DFT results

formula  space group  system  theory  result  experiment
CaAuCd₃  #107  -  r²SCAN  lattice constant a 4.225 Å; lattice constant c 13.40 Å; density 7.972 g/cm³; mean distance to the nearest neighbour 2.867 Å  -
BaAg₂Pd  #63  +1.6% isotropic strain within the (100) plane  r²SCAN  lattice constant a 4.472 Å; lattice constant b 11.22 Å; lattice constant c 8.112 Å; density 7.499 g/cm³; mean distance to the nearest neighbour 2.853 Å; shortest distance from Pd to its first shell of neighbours 2.759 Å  -
beta-acetonitrile (C2H3N)  Cmc21  at 6 GPa  HSE06+D3  lattice constant a 5.370 Å; lattice constant b 4.819 Å; lattice constant c 7.109 Å; density 1.482 g/cm³; mean distance to the nearest neighbour 1.109 Å; shortest distance from N to its first shell of neighbours 1.153 Å  C2H3N (Cmc21): a = 6.187, b = 5.282, c = 7.887 Å (206 K, diffraction, on the paper's own axes)
C₁₂H₈Br₂AuN₄  #2  -  r²SCAN  lattice constant a 7.430 Å; lattice constant b 7.471 Å; lattice constant c 8.079 Å; density 2.603 g/cm³; mean distance to the nearest neighbour 1.288 Å; shortest distance from Br to its first shell of neighbours 2.648 Å  -
Ba₂In₇Sn  #115  pressurized to 0.5 GPa  r²SCAN  lattice constant a 5.060 Å; lattice constant c 11.83 Å; density 6.564 g/cm³; mean distance to the nearest neighbour 3.083 Å; shortest distance from Ba to its first shell of neighbours 3.845 Å; longest distance from Ba to its first shell of neighbours 3.896 Å  -
V₂Cu  #69  -  r²SCAN  lattice constant a 3.170 Å; lattice constant b 3.841 Å; lattice constant c 12.47 Å; density 7.237 g/cm³; mean distance to the nearest neighbour 2.490 Å; shortest distance from V to its first shell of neighbours 2.490 Å  -
RuO₄ (ruthenium(VIII) oxide)  #15  -  r²SCAN+D3(BJ)  lattice constant a 9.143 Å; lattice constant b 4.307 Å; lattice constant c 8.270 Å; density 3.767 g/cm³; β of the conventional cell 116.7 °  density 3.29 g/cm³ (monoclinic, 298 K)
MnP-type vanadium(II) sulfide  -  -0.8% isotropic strain within the (010) plane  r²SCAN  lattice constant a 5.804 Å; lattice constant b 3.230 Å; lattice constant c 5.714 Å; density 5.147 g/cm³; mean distance to the nearest neighbour 2.315 Å; shortest distance from S to its first shell of neighbours 2.315 Å  VS (Pnma): a = 5.854, b = 3.31, c = 5.825 Å (diffraction, on the paper's own axes); unstrained VS (phase not stated): density 4.89 g/cm³
Pd₂AuTe₆  #162  -  r²SCAN  lattice constant a 7.131 Å; lattice constant c 5.186 Å; density 8.546 g/cm³; mean distance to the nearest neighbour 2.741 Å  -
Fr₂AsOF₅  #107  -  HSE  lattice constant a 6.457 Å; lattice constant c 9.791 Å; density 5.141 g/cm³; mean distance to the nearest neighbour 2.101 Å; longest distance from As to its first shell of neighbours 1.810 Å  -
ordered Hf₀.₂₅Zr₀.₇₅Se₃  #8  ε_[010] = -3%, uniaxial  HSE06+D3  lattice constant a 10.83 Å; lattice constant b 7.252 Å; lattice constant c 10.52 Å; density 6.141 g/cm³; mean distance to the nearest neighbour 2.516 Å; shortest distance from Se to its first shell of neighbours 2.335 Å  -
Sn₄SSeTe₂  #65  -  r²SCAN  lattice constant a 8.733 Å; lattice constant b 12.34 Å; lattice constant c 4.356 Å; density 5.951 g/cm³; mean distance to the nearest neighbour 3.035 Å; shortest distance from Sn to its first shell of neighbours 2.953 Å  -